DFT results

DFT-r2SCAN run on Ga2O3 (R-3), at 3 GPa (remark: without LO-TO splitting) finished: maximum zone-center phonon frequency (no LO-TO splitting) = 706 1/cm; vs experimental value: Ga2O3 (beta, monoclinic, C2/m) at ambient pressure: highest zone-centre phonon = 767.3 cm⁻¹ (293 K, polarized micro-Raman)
DFT-PBEsol run on VAu (P4/nmm) (remark: without LO-TO splitting) finished: maximum zone-center phonon frequency (no LO-TO splitting) = 221 1/cm